{"compound": "Co2Fe2Mn3", "space_group": "R3m", "system": "+0.5% (0001) biaxial strain", "method": "MEAM (force field)", "energy relative to the unstrained cell [meV/atom]": 0.498, "mean in-plane stress, positive in tension [GPa]": 1.334}
{"compound": "B1 ZnO", "system": "-0.5% [111] uniaxial strain", "method": "PBEsol+D3(BJ)", "remark": "doubtful", "hole mass (harmonic mean over directions) [m_e]": 0.747, "measured": "unstrained ZnO (wurtzite, P63mc): hole mass = 0.59 m_e"}
{"compound": "In2Sn3Se6", "space_group": "P-31m", "method": "HSE06", "remark": "doubtful: it includes the strain energy of another functional's geometry", "formation energy [eV per atom]": -0.4}
{"compound": "Pd3NiCo2", "space_group": "P3m1", "method": "LDA", "net magnetic moment [μB per atom]": 0.9}
{"compound": "HfCu4Zn", "space_group": "F-43m", "method": "SCAN", "density of states within about 0.2 eV of the Fermi level [states/eV per atom]": 0.168}
{"compound": "PbAuY", "space_group": "P63/mmc", "method": "HSE12s+SOC", "volume [Å³ per atom]": 24, "measured": "PbAuY (F-43m): volume = 25.39 Å³/atom (diffraction)"}
{"compound": "KNiGaF6", "space_group": "P312", "method": "PBEsol", "remark": "doubtful: two programs disagree under PBEsol", "extinction coefficient at 193 nm": 0.166}
{"compound": "Sc3Al3WO12", "space_group": "R3", "method": "PBEsol", "hole mass (harmonic mean over directions) [m_e]": 5.891}
{"compound": "ordered Cs0.25Rb0.25K0.5Cl", "space_group": "P2/m", "method": "PET-MAD-S 1.6 (machine-learned potential)", "lowest optical phonon at the zone centre (negative if imaginary) [cm⁻¹]": 43.95}
{"compound": "Ru3Nb", "space_group": "I4/mmm", "system": "-3.6% strain along [001], no Poisson relaxation", "method": "r²SCAN+rVV10", "computed band gap [eV]": 0.0, "measured": "unstrained Ru3Nb (phase not stated): band gap = 0 eV (a metal, no gap)"}
{"compound": "FeLa2LiO6", "space_group": "R-3", "system": "+1.5% [0001] uniaxial strain", "method": "PBEsol", "remark": "not the ground state; doubtful", "hole mass (harmonic mean over directions) [m_e]": 1.361}
{"compound": "Sn4C2AsSe", "space_group": "P-6m2", "method": "PET-MAD-S 1.6 (machine-learned potential)", "bulk modulus [GPa]": 86}
{"compound": "PbPdTi", "space_group": "F-43m", "method": "GLLB-SC", "mean electron effective mass [electron masses]": 0.70}
{"compound": "InSc3O", "space_group": "Pm-3m", "method": "HSE06", "density of states within about 0.2 eV of the Fermi level [states/eV per atom]": 0.491}
{"compound": "TaSiC2", "space_group": "R3m", "method": "SCAN", "density of states within about 0.2 eV of the Fermi level [states/eV per atom]": 0.381, "mean Fermi velocity [10⁵ m/s]": 4.271}
{"compound": "NbPt2SSe5", "space_group": "P3m1", "method": "rev-vdW-DF2", "density of states within about 0.2 eV of the Fermi level [states/eV per atom]": 0.326}
{"compound": "NbLuSr2O6", "space_group": "C2/m", "method": "HSE06", "mean distance from the Lu site to its 6 nearest neighbours [Å]": 2.202}
{"compound": "BaNiS3", "space_group": "P63/mmc", "method": "PBEsol", "density [g/cm³]": 4.740, "mean distance to the nearest neighbour [Å]": 2.459, "lattice constant a [Å]": 6.450, "lattice constant c [Å]": 5.683, "mean distance from the S site to its 2 nearest neighbours [Å]": 2.267}
{"compound": "HfSrBaS4", "space_group": "Cmcm", "method": "HISS", "computed band gap [eV]": 1.9}
{"compound": "KCuZnO2", "space_group": "C2/m", "method": "MACE-MPA-0 (machine-learned potential)", "shear modulus (Hill average) [GPa]": 15.87, "Young's modulus (Hill average) [GPa]": 42.98, "Poisson's ratio (Hill average)": 0.354, "longitudinal speed of sound in a polycrystal [km/s]": 4.164, "transverse speed of sound in a polycrystal [km/s]": 1.979, "elastic Debye temperature [K]": 260.9}
{"compound": "Nb2HfSi2C5", "space_group": "P3m1", "method": "r²SCAN", "volume [Å³ per atom]": 13}
{"compound": "C6H8N2O2", "space_group": "P21/c", "method": "LDA", "mean electron effective mass [electron masses]": 2.29}
{"compound": "Ti7Si4", "space_group": "R-3m", "method": "EV93", "density of states within about 0.4 eV of the Fermi level [states/eV per atom]": 0.949}
{"compound": "ScSb3Se4Te2", "system": "two-dimensional crystal, uniaxial strain ε_yy = +3%, y in-plane and ⊥ shortest lattice vector", "method": "PBEsol", "computed smallest direct gap [eV]": 1.124}
{"compound": "YCa3", "space_group": "Cmmm", "system": "pressurized to 6 GPa", "method": "GAM", "volume [Å³ per atom]": 32}
{"compound": "PdWTe3Se", "space_group": "P3m1", "method": "PBEsol", "remark": "without LO-TO splitting", "highest zone-center phonon frequency [cm⁻¹]": 223}
{"compound": "GeF4", "space_group": "C2/c", "method": "LDA", "mean electron effective mass [electron masses]": 0.97}
{"compound": "CrNb3Zr2N6", "space_group": "P3m1", "system": "magnetic ordering: ferromagnetic", "method": "HSE06", "net magnetic moment [μB per atom]": 0.2}
{"compound": "La2Si2O7", "space_group": "P21", "method": "HSE06", "remark": "doubtful: it includes the strain energy of another functional's geometry", "formation energy [eV per atom]": -3.1}
{"compound": "ZrNH", "space_group": "P42/mmc", "method": "LAK", "remark": "doubtful: it includes the strain energy of another functional's geometry", "energy relative to the F-43m order [meV/atom]": 283.1}
{"compound": "VSnTeS2Se", "space_group": "Cm", "system": "on the lattice of NbSnTeS2Se", "method": "r²SCAN+rVV10", "mean distance to the nearest neighbour [Å]": 2.493, "mean distance from the V site to its 6 nearest neighbours [Å]": 2.568}
{"compound": "C8H8I4", "space_group": "P21/c", "system": "+3% strain along [010], no Poisson relaxation", "method": "LDA", "computed smallest direct gap [eV]": 2.482}